Calculated properties

When ordered Hf0.5Zr0.5NiSi2 (#6) (ε_biax = +3% in the (001) plane, all other strains zero) is calculated with LDA, the density of states within about 0.2 eV of the Fermi level is 0.317 states/eV per atom and the mean in-plane stress, positive in tension is 10.24 GPa. When Ir1 Os1 S4 (#10) (using the OsIrSe4 cell parameters) is calculated with rVV10, the density of states within about 0.2 eV of the Fermi level is 0.968 states/eV per atom. We ran SevenNet-l3i5+D3(BJ) (machine-learned potential) on TiO2-II (ε = -1.5% along [001], all other strain components zero) and found that its energy relative to the unstrained cell is 2.398 meV/atom and its uniaxial stress, positive in tension is -4.984 GPa. We ran PBE on As1 Fe3 P2 Rh3 (#6) and found that its lattice constant a is 6.089 Å, its lattice constant b is 3.545 Å, its lattice constant c is 6.125 Å, its density is 8.666 g/cm³, its mean distance to the nearest neighbour is 2.350 Å and its β of the conventional cell is 117.3 °. We ran PBEsol on ordered Si0.25Ge0.75O2 (#5) (uniaxially strained by -2% along [010]) and found that its mean electron effective mass is 0.49 m_e. When Co3 Ge1 Pt1 Si3 (#146) (biaxial ε∥ = +1.2%, (0001) plane) is calculated with PET-MAD-S 1.6 (machine-learned potential), the energy relative to the unstrained cell is 2.567 meV/atom and the mean in-plane stress, positive in tension is 2.737 GPa. We ran LDA on Mg2CdHg2Te5 (I-4m2) (+1.5% biaxial strain in the (110) plane) and found that its lattice constant a is 4.549 Å, its lattice constant c is 32.26 Å, its density is 5.975 g/cm³, its mean distance to the nearest neighbour is 2.783 Å, its shortest distance from Hg to its first shell of neighbours is 2.801 Å and its longest distance from Hg to its first shell of neighbours is 2.804 Å. We ran PBE0@PBE on a free-standing 2D crystal of Bi1 Ga1 Se1 Te2 (using the BiSbSeTe2 cell parameters) and found that its computed smallest direct gap is 2.426 eV. We ran PBE on Co1 Cu1 Ni1 Sn1 (#11) (uniaxially strained by +0.75% along [001]) and found that its density of states within about 0.2 eV of the Fermi level is 0.977 states/eV per atom, its spin polarisation near the Fermi level is -49.68 %, its largest spin moment on one atom is 1.209 μB, its energy relative to the unstrained cell is 0.286 meV/atom and its uniaxial stress, positive in tension is 0.980 GPa. We ran MACE-MPA-0 (machine-learned potential) on Fe1 O6 Pb2 Ta1 (#123) (remark: not the ground state) and found that its volume is 13.3 Å³/atom. We ran WC on Ti2MoNbRu4 (Pmmm) (-2.4% biaxial strain in the (100) plane) and found that its density of states within about 0.2 eV of the Fermi level is 0.856 states/eV per atom. We ran PBE0@PBE on a free-standing 2D crystal of ordered W0.5Mo0.5Se2 (under an in-plane biaxial strain of +3%) and found that its computed band gap is 2.26 eV. We ran r²SCAN on a free-standing 2D crystal of Ge1 Sb2 Se4 (under an in-plane biaxial strain of +1.5%) (remark: doubtful) and found that its electron affinity is 5.82 eV. We ran MACE-MPA-0 (machine-learned potential) on ordered In0.5Ga0.5SbN2 (#6) and found that its formation energy is 0.28 eV/atom. Measurements on unstrained SiO2 (amorphous) find a band gap of 8.9 eV (approximate). When α-cristobalite SiO2 (P41212) (-1% uniaxial strain along [001]) is calculated with PBE, the computed band gap is 5.51 eV. We ran PBEsol on ordered PbZr0.5Hf0.5O3 (#25) (biaxial ε∥ = +1%, (001) plane) and found that its mean electron effective mass is 0.32 m_e. As measured, Zn3P2 (P42/nmc) has a band gap of 1.5 eV (tetragonal, direct). When tetragonal Zn3P2 is calculated with LDA, the computed smallest direct gap is 0.298 eV. We ran r²SCAN on In1 N6 Sc4 Y1 (#8) (biaxial ε∥ = +1%, (100) plane) and found that its energy relative to the unstrained cell is 2.558 meV/atom and its mean in-plane stress, positive in tension is 3.587 GPa. We ran PBEsol on Bi1 Ge1 Mg10 (#5) (at a pressure of 3 GPa) and found that its density of states within about 0.4 eV of the Fermi level is 0.418 states/eV per atom. We ran PBE on O3 Te1 (#167) (sheared by +3.38% between the [0001] and [11-20] axes) (remark: without LO-TO splitting) and found that its highest zone-center phonon frequency is 654 cm-1. In the lab, C1 Si1 (24-layer polytype, R3m) shows a volume of 10.37 Å³/atom (diffraction). When C1 Si1 (#166) is calculated with PBE, the volume is 11.1 Å³/atom. In the lab, MnF2 (P42/mnm) shows a band gap of 9.0 eV (rutile) and an ordered moment of 5.12 μB (for Mn, neutron powder diffraction). We ran HSE06 on rutile MnF2 (P42/mnm) and found that its computed smallest direct gap is 4.886 eV and its largest spin moment on one atom is 4.284 μB. In the lab, Si (Fd-3m) at ambient pressure shows a volume of 20.02 Å³/atom (298 K, diffraction). When Si (#166) (at a pressure of 10 GPa) is calculated with PBEsol, the volume is 14.7 Å³/atom. We ran GW (G0W0@PBE) on B1 Nb1 O4 (#65) and found that its computed smallest direct gap is 1.827 eV. When Sn4S5Se3 (R3m) (+0.8% biaxial strain in the (0001) plane) is calculated with LDA (remark: doubtful), the hole mass (harmonic mean over directions) is 0.982 m_e. When B1 Ga1 P2 (#115) is calculated with revPBE, the lowest optical phonon at the zone centre (negative if imaginary) is 164.9 cm⁻¹. When F5 Ni1 Rb2 (#63) is calculated with PBE+U, the lattice constant a is 6.025 Å, the lattice constant b is 14.55 Å and the lattice constant c is 6.632 Å. When a free-standing 2D crystal of S4 Sn1 Ti1 (under an in-plane biaxial strain of +1.2%) is calculated with PW91, the electron affinity is 6.50 eV. We ran HSE06 on Al2 O6 Sr1 Ti1 (#155) (at a pressure of 7.5 GPa) and found that its computed band gap is 3.16 eV. When C2 Ca1 Hg1 O6 (#148) is calculated with PBEsol, the computed band gap is 2.18 eV. When Sb1 Te1 Th1 (#129) is calculated with LDA, the density of states within about 0.2 eV of the Fermi level is 0.492 states/eV per atom. We ran rev-vdW-DF2 on C1 Ca1 Fe1 O2 (#123) and found that its net magnetic moment is 0.30 μB/atom.